Task: estimate the r2SCAN+SOC result for Pb substituting for Mg (site 2 of 6) in Mg4YCu (Cmmm) (1 in 32) (remark: doubtful: it includes the strain energy of another functional's geometry).
Answer: substitutional energy -0.74 eV

Q: What does DFT (r2SCAN) give for the (100) surface of LaIrPtSi2 (P4/nmm) (8.4 Å film)?
A: The nearest-neighbor distance averaged over all atoms is 2.538 Å, the film thickness (nucleus to nucleus) is 6.568 Å and the minimum interatomic distance is 2.347 Å.

Task: estimate the hybrid DFT (HSE06) result for a (101)-oriented surface of Ti₂Co₂In (P4/mbm) (10.7 Å film).
Answer: work function φ 3.69 eV

Q: What does B3LYP give for a neutral O interstitial in Cd2SnSi2O8 (C2/m) (26-atom cell)?
A: The calculated max. energy gap near EF is 2.983 eV and the calculated HOMO-LUMO gap is 2.983 eV.

Q: What does DFT (LDA) give for tetragonal BiOCl (P4/nmm)?
A: The calculated energy band gap is 2.47 eV.
In experiments on it, the band gap is 3.2 eV (approximate value).

Q: What does DFT-PBEsol give for a (100)-oriented surface of MoIr₄Cu₃Al₄ (C2) (12.2 Å film)?
A: The work function φ is 4.81 eV.

Task: estimate the DFT (r2SCAN) result for a neutral V_Rh center in Mg₄Rh₂AuCu (R3̄m) (32-atom cell, from the pure elements).
Answer: formation enthalpy 0.87 eV

Q: What does hybrid DFT (HSE06) give for a (110)-oriented surface of Y₃Ru₂Ni (P4/mmm) (9.5 Å film)?
A: The work function φ is 3.42 eV.

Task: estimate the hybrid DFT (HSE06) result for BaCuGe₃ (I4mm).
Answer: DOS near EF (about ±0.4 eV) 0.221 states/eV per atom

Q: What does DFT (r2SCAN) give for ZrNbAlC (P-3m1)?
A: The atomic volume is 15.9 Å³ per atom.

Task: estimate the DFT-PBEsol result for a (010)-oriented surface of CaMnF₆ (C2/m) (11.4 Å film).
Answer: ionisation energy 7.34 eV

Q: What does vdW-DF3-opt1 give for a neutral V_In center (site 1 of 4) in SrMg₂In₉ (P4/mmm) (24-atom cell)?
A: The DOS near EF (about ±0.4 eV) is 0.461 states/eV per atom.

Q: What does BLYP give for a neutral Ga_Ge center in CaRh₃GaGe (P6̄m2) (36-atom cell, from the pure elements) (remark: doubtful: it includes the strain energy of another functional's geometry)?
A: The formation enthalpy is -0.02 eV.

Q: What does BEEF-vdW give for Pd₃MnS₄ (P4₂/m)?
A: The magnetic moment per atom is 0.52 μB per atom.

Task: estimate the DFT (LDA) result for a neutral V_Sb center (site 6 of 7) in In₇GaAsSb₇ (Cm) (48-atom cell, from the pure elements) (remark: doubtful: it includes the strain energy of another functional's geometry).
Answer: formation enthalpy 2.82 eV

Q: What does SOGGA give for AgInBi (Immm)?
A: The calculated energy band gap is 0.00 eV.

Q: What does hybrid DFT (HSE06) give for a (110) slab of Cs₂CrF₆ (about 13 Å thick)?
A: The highest spin moment of any atom is 1.746 Bohr magnetons.

Task: estimate the PBEsol+U result for a (112̄0)-oriented surface of PdNiF₆ (R3̄) (7.4 Å film).
Answer: conduction band minimum below the vacuum level 7.41 eV

Q: What does BEEF-vdW give for a neutral V_Zn center (site 3 of 4) in Mg₃ScZn₈ (P3m1) (36-atom cell, from the pure elements) (remark: doubtful: it includes the strain energy of another functional's geometry)?
A: The formation enthalpy is 0.65 eV.

Q: What does MACE-MPA-0 (machine-learned potential) give for BAl₃N₂As₂ (Cm)?
A: The atomic volume is 14.4 Å³ per atom.

Q: What does MACE-MPA-0+D3(BJ) (machine-learned potential) give for a neutral V_Si center in TiSiC₂ (P4̄m2) (32-atom cell, from the pure elements)?
A: The formation enthalpy is 5.54 eV.

Q: What does HLE16 give for a Fe_Cd center in NaCl-type CdS (1 in 27) (remark: doubtful: the moment doesn't fit the electron count, so bands are partly filled on this k-mesh)?
A: The net magnetic moment of the simulation cell (spin only) is 4.369 Bohr magnetons and the highest spin moment of any atom is 3.548 Bohr magnetons.

Q: What does DFT (r2SCAN) give for Ba₂HgO₂Br₂ (C2/m)?
A: The calculated max. energy gap near EF is 3.931 eV and the calculated HOMO-LUMO gap is 3.931 eV.

Task: estimate the BEEF-vdW result for La₂Si₂O₇ (C2/m).
Answer: atomic volume 15.1 Å³ per atom
Measurements on La2Si2O7 (P-1) find a volume of 13.17 Å³/atom (diffraction).

Q: What does DFT (r2SCAN) give for the (100) surface of Sr2Ca2Bi2S (I4/mmm) (7.8 Å film)?
A: The nearest-neighbor distance averaged over all atoms is 2.949 Å, the film thickness (nucleus to nucleus) is 5.670 Å and the minimum interatomic distance is 2.613 Å.

Q: What does DFT (r2SCAN) give for Nb2CrFe2Ru (C2/m) (remark: doubtful: it includes the strain energy of another functional's geometry)?
A: The heat of formation is 0.03 eV atom⁻¹.

Q: What does DFT (r2SCAN) give for a La_Hf center (next to 6 Se) in Hf₂SnSe₄Te₂ (P3m1) (1 in 8)?
A: The DOS near EF (about ±0.4 eV) is 0.232 states/eV per atom.

Q: What does DFT-PBEsol give for SrCaIrPtSn₄ (Amm2)?
A: The DOS near EF (about ±0.4 eV) is 0.378 states/eV per atom, the Hill-averaged shear modulus GH is 34.90 GPa, the Young's modulus (Voigt–Reuss–Hill average) is 90.06 GPa, the ω_max(Γ) of the simulation cell is 181.4 1/cm, the alloy formation enthalpy from the Amm2 parent compounds Sr₂IrPtSn₄ and Ca₂IrPtSn₄ is 1.599 meV/atom and the Hill-averaged Poisson ratio is 0.290.

Task: estimate the WC result for Fe₂Ni₃ (C2/m).
Answer: magnetic moment per atom 1.44 μB per atom
Experiment gives Fe0.4Ni0.6 (alloy, Fm-3m) a saturation moment per atom of 1.45 μB.

Q: What does DFT-PBEsol give for Ag2Al (P4/nmm)?
A: The atomic volume is 16.4 Å³ per atom.

Task: estimate the DFT (LDA) result for a neutral V_Ag center (site 1 of 3) in Ag₅Al (Pmmn) (24-atom cell, Al-rich) (remark: doubtful: it includes the strain energy of another functional's geometry).
Answer: formation enthalpy 1.12 eV

Task: estimate the hybrid DFT (HSE06) result for a Cr_W center in delta-WN (P6̄m2) (1 in 18) (remark: doubtful).
Answer: substitutional energy -2.09 eV